r²SCAN+rVV10 run on L10 AuCu, molybdenum substituting for gold, sublattice concentration 1/16 finished: substitution energy = 1.70 eV
PBEsol run on KLaO6Ti2 in Amm2, hydrogen substituting for oxygen (site 3 of 3), sublattice concentration 1/24 finished: calculated widest gap near the Fermi level = 1.952 eV, calculated gap between filled and empty levels = 0.000 eV
MS0 run on Mg3O4Zn in Cm, sodium substituting for magnesium (site 1 of 3), sublattice concentration 1/12 (remark: doubtful: it includes the strain energy of another functional's geometry) finished: substitution energy = 4.60 eV
rVV10 run on Te5Zr in Cmcm, palladium substituting for zirconium, with 25% palladium finished: calculated gap between filled and empty levels = 0.000 eV
PBEsol run on cubic InN, rhenium substituting for indium, sublattice concentration 1/16 (remark: doubtful: the moment doesn't fit the electron count, so bands are partly filled on this k-mesh) finished: calculated gap between filled and empty levels = 0.000 eV
HSE06 run on Cs2PbCl2At2 in I4/mmm, (100) surface, 8.5 Å film finished: calculated smallest direct gap = 2.978 eV
HSE06 run on Hf3Ru4Ge in Pmmm, Al substituting for Ge, 1 in 4 (remark: doubtful: it includes the strain energy of another functional's geometry) finished: substitution energy = -1.12 eV
HSE06 run on (100)-oriented GeHfO4 surface in P4/nbm, 5.1 Å slab finished: surface energy = 0.80 J/m2
HSE06 run on SrMg2P2 in P-3m1, (11-20) surface, 8.6 Å film finished: calculated band gap = 2.24 eV
PBEsol run on F6RbRu, slab cut parallel to the (11-20) plane, roughly 8 Å in thickness, outermost F sites occupied by Br finished: largest spin moment on one atom = 1.575 μB
GAM run on Ag3InO8P2 in C2/m (remark: doubtful: it includes the strain energy of another functional's geometry) finished: formation energy = -1.44 eV/atom
HSE12s run on AuBi5Ca8 in I-4, neutral carbon in an interstitial position, simulation box of 28 atoms (remark: doubtful) finished: calculated widest gap near the Fermi level = 0.452 eV, calculated gap between filled and empty levels = 0.452 eV
optB88-vdW run on ZrTiO4 in Cm finished: calculated band gap = 2.97 eV [observed: ZrTiO4 (alloy, Pbcn): band gap = 3.65 eV (diffuse reflectance at room temperature)]
HSE06 run on (11-20)-oriented O6TaTi2 surface in P-31m, 7.4 Å slab finished: largest spin moment on one atom = 0.856 μB
HSE03 run on SSe7Sn4 in Cm, ultrathin sheet, thickness of 2 layers finished: calculated smallest direct gap = 1.338 eV, hole mass (harmonic mean over directions) = 0.333 m_e
r²SCAN+SOC run on LaRh2Ti2 in I4/mmm, neutral titanium-site vacancy, simulation box of 25 atoms finished: density of states within about 0.4 eV of the Fermi level = 0.914 states/eV per atom
r²SCAN run on (110)-oriented MgSe2Zn surface in Pna2_1, 10.7 Å slab finished: electron affinity = 3.38 eV
PBEsol run on AgCu5P in P4/mmm, neutral antisite copper on the phosphorus sublattice, simulation box of 28 atoms finished: density of states within about 0.4 eV of the Fermi level = 0.339 states/eV per atom
r²SCAN+D3(BJ) run on Cl3I3Ti2 in Amm2, ruthenium substituting for titanium, sublattice concentration 1/8 (remark: doubtful: the cells may differ in a second way, such as a distortion that only some of them made, so their differences needn't come from the stated change) finished: calculated widest gap near the Fermi level = 0.341 eV, calculated gap between filled and empty levels = 0.341 eV
PBEsol run on beta1-Ni3Si, indium substituting for nickel, sublattice concentration 1/24 finished: substitution energy = 2.09 eV
SCAN+rVV10 run on Cu3Au-type Ni3Pt, gallium substituting for nickel, sublattice concentration 1/24 (remark: doubtful: it includes the strain energy of another functional's geometry) finished: substitution energy = -1.09 eV
rev-vdW-DF2 run on In5SrY4 in P4/mmm (remark: doubtful: it includes the strain energy of another functional's geometry) finished: formation energy = -0.51 eV/atom
HSE12s run on YMn2Al5 in I4/mmm, neutral Y-on-Al antisite (12-fold site), 32-atom cell (remark: doubtful) finished: net spin moment of the cell = 29.94 μB
r²SCAN run on (100)-oriented Ag5SSe2 surface in Imm2, 4.4 Å slab (remark: doubtful: the cells may differ in a second way, such as a distortion that only some of them made, so their differences needn't come from the stated change) finished: work function = 5.44 eV
r²SCAN run on (100)-oriented Ge3LaOs surface in I4mm, 13.2 Å slab finished: mean distance to the nearest neighbour = 2.569 Å, distance between the film's outermost nuclei = 11.46 Å, shortest distance between two atoms = 2.367 Å
r²SCAN run on (010)-oriented AlAs3In4P2 surface in Cm, 6.3 Å slab finished: ionization potential = 5.38 eV
HSE06 run on Zr3Co2Ga4 in C2/m, (110) surface, 14.9 Å film (remark: doubtful: it includes the strain energy of another functional's geometry) finished: surface energy = 1.90 J/m2
PBEsol run on ZrCu2In, (110) film, about 9 Å thick, with Co for the outermost Cu finished: calculated band gap = 0.00 eV
r²SCAN+D3(BJ)-ATM run on (110)-oriented AgRh2Sc3 surface in P4/mmm, 9.0 Å slab finished: work function = 3.84 eV
r²SCAN run on CdMg3S6Zn2 in R3m, neutral zinc-site vacancy (site 2 of 2), 48-atom simulation cell, with respect to the elemental phases finished: formation energy = 4.57 eV
BLYP run on (10-11)-oriented Co2Sn4Zn surface in R-3m, 3.6 Å slab finished: work function = 3.78 eV
LDA run on NbV3Te8 in R-3m, sheet, 2 layers finished: density of states within about 0.2 eV of the Fermi level = 0.427 states/eV per atom, spin polarisation near the Fermi level = -1.25 %, largest spin moment on one atom = 1.208 μB